{"formula": "ordered Hf0.25Zr0.25Ti0.5O2", "sg": "C222", "case": "+3% uniaxial strain along [010]", "xc": "GGA-PBE", "calculated direct band gap [eV]": 2.313}
{"formula": "AuAg2CuIn12", "sg": "Pmm2", "case": "-1.6% biaxial strain in the (100) plane", "xc": "GGA-PBEsol", "volume per atom [Å3/atom]": 23.4}
{"formula": "Co5PdO8", "sg": "R-3m", "xc": "PBE+U", "unit-cell edge length a [Å]": 5.936, "unit-cell parameter c [Å]": 14.76}
{"formula": "LiMn2O4", "sg": "Imma", "xc": "PBE+U", "E_form [eV/atom]": -2.08, "observed": "LiMn2O4 (Fd-3m): formation enthalpy -1381 kJ/mol (298 K)"}
{"formula": "β-LiAlH4", "case": "-1% uniaxial strain along [001]", "xc": "PET-OMAD-S+D3(BJ) (machine-learned potential)", "volume per atom [Å3/atom]": 7.8, "observed": "unstrained LiAlH4 (P21/c): volume 11.47 Å³/atom (diffraction)"}
{"formula": "SnZnTe2", "sg": "R-3m", "xc": "GGA-PBE", "E_form [eV/atom]": -0.21}
{"formula": "CrTiZrN3", "sg": "Imm2", "case": "-0.5% biaxial strain in the (001) plane", "xc": "MACE-MPA-0 (machine-learned potential)", "volume per atom [Å3/atom]": 10.1}
{"formula": "ordered In0.5Al0.5P0.5Sb0.5", "sg": "Pmm2", "case": "-2% biaxial strain in the (001) plane", "xc": "LDA (VWN)", "remark": "doubtful: the gap is so narrow that the bands may be crossed or inverted", "calculated direct band gap [eV]": 0.061}
{"formula": "Ru3Co", "sg": "Imm2", "xc": "GGA-PBEsol", "magnetic moment per atom [μ_B/atom]": 0.17}
{"formula": "ordered Al0.5Ga0.5P", "sg": "P-4m2", "case": "-0.75% uniaxial strain along [110]", "xc": "GGA-PBE", "remark": "without LO-TO splitting", "highest optical phonon frequency at Γ [cm-1]": 425}
{"formula": "BNbC2", "sg": "P63mc", "xc": "GGA-PBEsol", "volume per atom [Å3/atom]": 10.0}
{"formula": "orthorhombic tridymite (SiO2)", "sg": "C222_1", "case": "+3% uniaxial strain along [010]", "xc": "non-SCC DFTB (tight binding)", "volume per atom [Å3/atom]": 14.0, "observed": "unstrained SiO2 (C2221): volume 15.08 Å³/atom (diffraction)"}
{"formula": "GeSi2O6", "sg": "C222", "case": "at 3 GPa", "xc": "rigid-ion Morse (force field)", "volume per atom [Å3/atom]": 14.6}
{"formula": "diamond-cubic Ge", "sg": "Fd-3m", "xc": "GFN1-xTB (tight binding)", "volume per atom [Å3/atom]": 24.4, "observed": "volume 22.63 Å³/atom (298 K, diffraction)"}
{"formula": "HfSnS4", "sg": "P-3m1", "xc": "vdW-DF-cx", "volume per atom [Å3/atom]": 22.2}
{"formula": "wurtzite GaP", "case": "+1.5% biaxial strain in the (0001) plane", "xc": "GGA-PBE", "volume per atom [Å3/atom]": 21.4, "observed": "unstrained GaP (F-43m): volume 20.24 Å³/atom (diffraction)"}
{"formula": "ordered Cd0.6Mg0.4S0.8Se0.2", "sg": "R3m", "xc": "GGA-PBE", "directionally averaged hole effective mass (harmonic mean) [m0]": 0.430}
{"formula": "ordered CdS0.5Se0.5", "sg": "P-4m2", "case": "-1% uniaxial strain along [100]", "xc": "HSE06@PBE", "calculated direct band gap [eV]": 1.471}
{"formula": "PtCo3GeSi3", "sg": "Pm", "xc": "GGA-PBE", "volume per atom [Å3/atom]": 13.0}
{"formula": "KLiNbCl6", "sg": "F-43m", "xc": "SevenNet-l3i5 (machine-learned potential)", "volume per atom [Å3/atom]": 27.5}
{"formula": "CoPt3GeSi3", "sg": "Pm", "xc": "r2SCAN+rVV10", "volume per atom [Å3/atom]": 14.4}
{"formula": "CsLaZr2O6", "sg": "Amm2", "xc": "SevenNet-l3i5 (machine-learned potential)", "E_form [eV/atom]": -3.08}
{"formula": "GaAlNP", "sg": "P3m1", "xc": "GGA-PBE", "remark": "without LO-TO splitting", "highest optical phonon frequency at Γ [cm-1]": 682}
{"formula": "Zr4RuPt3Si4", "sg": "Pm", "case": "+3% uniaxial strain along [010], other dimensions held", "xc": "revPBE", "calculated E_gap [eV]": 0.00}